HSE06 hybrid DFT run on La₂Co₂Ge in R3̄m, rhombohedral finished: near-Fermi-level density of states (DOS, window half-width ≈ 0.2 eV) = 0.703 states/eV per atom
r2SCAN meta-GGA run on Ti₃NbSiC₂ in Cmcm, orthorhombic finished: near-Fermi-level density of states (DOS, window half-width ≈ 0.4 eV) = 0.392 states/eV per atom
DFT (PBEsol) run on IrNi₃Ge₂Si₂ in Amm2, orthorhombic finished: near-Fermi-level density of states (DOS, window half-width ≈ 0.2 eV) = 0.192 states/eV per atom
PET-OMAD-S (machine-learned potential) run on GaBiV₂O₈ in P1̄, triclinic finished: cell volume per atom = 11.4 Å3/atom
HSE06 hybrid DFT run on CsICl6 in R-3, -1.5% biaxial strain in the (0001) plane finished: calculated minimum vertical band gap = 3.398 eV, median optical excitation energy = 5.854 eV, energy difference ΔE with respect to the unstrained lattice = 0.835 meV/atom, avg. in-plane stress (+ = tension) = -0.160 GPa
HSE06 hybrid DFT run on Cs₄RbAuO₂Se in P4/mmm, tetragonal finished: calculated energy band gap = 2.30 eV
DFT (PBEsol) run on Sr₃As₂ in Immm, orthorhombic finished: ΔE relative to P3̄m1 = 86.73 meV/atom
vdW-DF-C09 run on BaAg₂Ga in R3̄m, rhombohedral finished: C13 = 28.76 GPa, C33 = 72.42 GPa, C44 = 14.80 GPa, polycrystalline Poisson's ratio ν (Hill average) = 0.316, polycrystalline longitudinal sound velocity = 3.375 km/s, S-wave velocity of the polycrystalline material = 1.750 km/s
DFT-LDA run on CrPt₄Ni₃ in I4/mmm, tetragonal, -3.6% uniaxial strain along [001], other dimensions held (remark: doubtful) finished: MAE per atom (> 0 for easy axis) = -0.097 meV/atom, Ku = -1.277 MJ/m³, M_orb for the most magnetic atomic species = 0.051 Bohr magnetons, energy difference ΔE with respect to the unstrained lattice = 19.30 meV/atom, applied uniaxial stress (σ > 0 for tension) = -14.07 GPa
r2SCAN meta-GGA run on CoIn2 in Fddd, at 5 GPa finished: cell volume per atom = 17.2 Å3/atom; vs measured: CoIn2 (Fddd) at ambient pressure: volume 18.46 Å³/atom (diffraction)
HSE06 hybrid DFT run on SrZrP₂O₈ in P3̄m1, trigonal finished: calculated minimum vertical band gap = 5.634 eV, mh* (harmonic average over directions) = 2.130 m₀
PBEsol+DMFT run on C12H11Cl3CoN6 in P-1, at 1 GPa finished: max. long-lived d moment (PM state) = 2.829 Bohr magnetons, largest unscreened (instantaneous) d-shell local moment = 2.862 Bohr magnetons
TASK run on Sn3Si3P8 in Pm finished: reflectance at 589 nm = 34.59 %, refractive index at 589 nm = 3.705, extinction coefficient k at 589 nm = 0.722, refractive index at 193 nm = 1.736, extinction coefficient k at 193 nm = 2.374
HSE06+D3 run on In₄Ga₂Te₃Se₃ in P3m1, trigonal, +2.4% biaxial strain in the (0001) plane finished: calculated energy band gap = 0.53 eV
r2SCAN meta-GGA run on ZrSiC₂ in P3m1, trigonal, +1.5% biaxial strain in the (0001) plane finished: a-axis lattice constant = 3.406 Å, unit cell dimension c = 27.14 Å, ρ = 4.366 g/cm³, average nearest-neighbor distance ⟨dNN⟩ = 1.971 Å, d_min(Si–first shell) = 1.838 Å, longest Si bond length in the first coordination shell = 2.044 Å
HSE06 hybrid DFT run on BaPbSn₂O₆ in R32, rhombohedral finished: cell volume per atom = 13.8 Å3/atom